CrCl2 (Pnnm): calculated and measured properties

### Cohesive energy
| source | value | notes |
|---|---|---|
| expt. | 3.58 eV per atom | heats of formation |
| r²SCAN+rVV10 | 3.57 eV/atom | calculated |
| PBE | 3.31 eV/atom | calculated |
| RPA, on the r²SCAN+U structure | 3.31 eV/atom | calculated |
| r2SCAN | 3.43 eV/atom | calculated |

### Volume
| source | value | notes |
|---|---|---|
| expt. | 23.00 Å³/atom | diffraction |
| expt. | 22.88 Å³/atom | diffraction |
| rVV10 | 22.38 Å³/atom | calculated |
| r²SCAN+U | 23.47 Å³/atom | calculated |
| optB88-vdW | 22.25 Å³/atom | calculated |
| r2SCAN | 23.19 Å³/atom | calculated |
| r²SCAN0 | 23.49 Å³/atom | calculated |
| LDA | 19.23 Å³/atom | calculated |
| PBEsol | 21.54 Å³/atom | calculated |
| PET-OMat (a learned potential that was trained on PBE), at its own relaxed structure and not DFT's | 25.26 Å³/atom | calculated |
| LAK | 23.67 Å³/atom | calculated |
| PBE0 | 24.98 Å³/atom | calculated |
| revTPSS | 23.51 Å³/atom | calculated |
| HSE06 | 25.11 Å³/atom | calculated |
| vdW-DF2 | 24.74 Å³/atom | calculated |
| PBE | 25.58 Å³/atom | calculated |

### Formation energy
| source | value | notes |
|---|---|---|
| expt. | -97 kcal/mol, or -1.4 eV/atom | formation enthalpy, 298 K |
| expt. | -94.56 kcal/mol, or -1.367 eV/atom | formation enthalpy, 298 K |
| expt. | -94.5 kcal/mol, or -1.37 eV/atom | formation enthalpy, orthorhombic, 298 K |
| PBE0 | -1.479 eV/atom | calculated |
| PBE | -0.985 eV/atom | calculated |
| vdW-DF-cx | -1.053 eV/atom | calculated |
| HSE06 | -1.475 eV/atom | calculated |
| revTPSS | -0.947 eV/atom | calculated |
| BEEF-vdW | -1.18 eV/atom | calculated |
| LDA | -0.971 eV/atom | calculated |
| BEEF-vdW, with its ensemble's spread | -1.18 eV/atom | calculated |
| SCAN | -1.393 eV/atom | calculated |
| rVV10 | -1.109 eV/atom | calculated |
| PBEsol | -0.93 eV/atom | calculated |
| optB88-vdW | -1.186 eV/atom | calculated |
| PBE+U | -1.463 eV/atom | calculated |
| r2SCAN | -1.404 eV/atom | calculated |